DFT-PBE gives a (010)-oriented monoclinic MgCd$_4$STe$_4$ surface [Cm] (6.9 Å film) an electron affinity of 3.81 eV.
DFT (r2SCAN) gives a (110)-oriented zinc-blende SiGe surface [F$\bar{4}$3m] (7.8 Å film, hydrogen-capped) an electron affinity of 3.22 eV.
HSE06@PBE predicts that an isolated sheet of rhombohedral boron nitride (4 layers) (remark: doubtful) has an electron affinity of 1.32 eV. When BN (cubic, F-43m) is measured, the electron affinity is -0.3 eV.
PBE0@PBE gives the (100) surface of orthorhombic Ga$_4$AlP$_5$ (gallium aluminum phosphide) [Imm2] (3.9 Å film) an electron affinity of 3.12 eV.
DFT-PBE predicts that the (10-10) surface of Cs3RbBr2I2 [R-3m] (7.4 Å film) has an electron affinity of 1.85 eV.
DFT-PBE predicts that a (100)-oriented orthorhombic GeSiO$_4$ surface [Cmmm] (15.3 Å film) has an electron affinity of 5.41 eV.
DFT-PBEsol gives an isolated sheet of 1T-SnSSe (3 layers) (remark: doubtful) an electron affinity of 5.75 eV.
DFT-PBEsol predicts that a (11$\bar{2}$0)-oriented rhombohedral K$_5$Cl$_3$Br$_2$ surface [R$\bar{3}$m] (9.0 Å film) has an electron affinity of 1.54 eV.
DFT-PBE predicts that the (001) surface of HfTiO4 [C2/m] (7.2 Å film) has an electron affinity of 4.07 eV.
HSE06@PBE gives the (100) surface of anatase HfO2 [I41/amd] (6.0 Å film) an electron affinity of 1.76 eV. In the lab, HfO2 (phase not stated) shows an electron affinity of 2.5 eV.
PW91 predicts that the (0001) surface of β-Ge3N4 [P63/m] (6.2 Å film) has an electron affinity of 4.96 eV.
DFT (r2SCAN) gives a (11$\bar{2}$0)-oriented trigonal AlBNP surface [P3m1] (11.1 Å film) an electron affinity of 3.24 eV.
r²SCAN+rVV10 predicts that a sheet of 2H-WS2 [P63/mmc] (2 layers) has an electron affinity of 3.95 eV. In experiments on WS2 (R3m), the electron affinity is 3.62 eV (film, 1 layer, inverse photoemission with UPS).
DFT (LDA) predicts that the (11$\bar{2}$0) surface of rhombohedral InGa$_2$Al$_2$As$_5$ (indium gallium aluminum arsenide) [R3m] (4.0 Å film) has an electron affinity of 3.94 eV.
HSE06@PBE gives the (001) surface of SnGe2O6 [C2/c] (5.3 Å film) an electron affinity of 5.42 eV.
DFT-PBEsol gives a thin (10$\bar{1}$0)-oriented layer of ZnO (zinc oxide) (about 11 Å thick, with Cd for the outermost Zn) an electron affinity of 4.74 eV.
DFT-PBE predicts that a (110)-oriented zinc-blende aluminum nitride surface (9.3 Å film) has an electron affinity of 2.91 eV. Experimentally, AlN (wurtzite, P63mc) has an electron affinity of 1.9 eV (298 K).
DFT-PBEsol gives a (100)-oriented tetragonal zirconia surface (5.4 Å film) an electron affinity of 2.18 eV. In experiments on ZrO2 (phase not stated), the electron affinity is 2.07 eV.
DFT-PBEsol predicts that the (100) surface of tetragonal Sr$_2$GaTaO$_6$ (strontium gallium tantalate) [I4/m] (5.5 Å film) has an electron affinity of 1.59 eV.
HSE06@PBE gives the (11$\bar{2}$0) surface of rhombohedral Li$_2$TaNbO$_6$ (lithium tantalum niobium oxide) [R$\bar{3}$] (5.2 Å film) an electron affinity of 2.70 eV.
DFT (LDA) gives the (100) surface of monoclinic MgSiO$_3$ (magnesium metasilicate) [C2/m] (12.3 Å film) an electron affinity of 3.72 eV.
DFT-PBEsol gives an isolated sheet of BiSbTe$_3$ an electron affinity of 4.37 eV.
r²SCAN+D3(BJ) gives an isolated sheet of rhombohedral Ga$_2$TeSe [R3m] (2 layers) (remark: doubtful) an electron affinity of 4.45 eV.
DFT (r2SCAN) predicts that a (001)-oriented rock-salt strontium sulfide surface (14.8 Å film) has an electron affinity of 1.94 eV.
PBE+D3 gives a (110)-oriented NaCl-type lithium hydride surface (5.6 Å film) an electron affinity of 1.14 eV.
DFT (r2SCAN) gives the (110) surface of orthorhombic Si$_2$N$_2$O (disilicon dinitride oxide) [Cmc2$_1$] (9.4 Å film) an electron affinity of 2.69 eV.
DFT-PBE predicts that the (100) surface of monoclinic NaLaCd$_4$P$_4$ (sodium lanthanum cadmium phosphide) [P2/m] (21.0 Å film) has an electron affinity of 3.31 eV.
DFT (r2SCAN) predicts that a (100)-oriented orthorhombic SrBiO$_2$I surface [Cmcm] (11.7 Å film) has an electron affinity of 4.20 eV.
PBE+D3(BJ) gives a (100)-oriented orthorhombic Li$_2$Sr$_2$CTe surface [Pmn2$_1$] (6.2 Å film) an electron affinity of 2.82 eV.
DFT (LDA) predicts that an isolated sheet of monoclinic HfSeS [Cm] (1 layer) has an electron affinity of 5.30 eV.
BLYP gives the (11$\bar{2}$0) surface of rhombohedral YAlO$_3$ (yttrium orthoaluminate) [R$\bar{3}$c] (8.0 Å film) an electron affinity of 2.06 eV.
DFT-PBE predicts that the (110) surface of BaSrF2Cl2 [Imma] (4.3 Å film) has an electron affinity of 1.96 eV.